First-principles data

formula	space group	experiment	method	mean atomic volume [Å³/atom]
LaIrPH	P4/nmm	-	r²SCAN	16
SnGe8Si	I-4	-	r²SCAN	24
Cr$_2$F$_6$K	I-4m2, #119	-	r2SCAN+U+rVV10	14
KZnSb	P63/mmc	volume 31.24 Å³/atom (diffraction)	GGA-PBE	32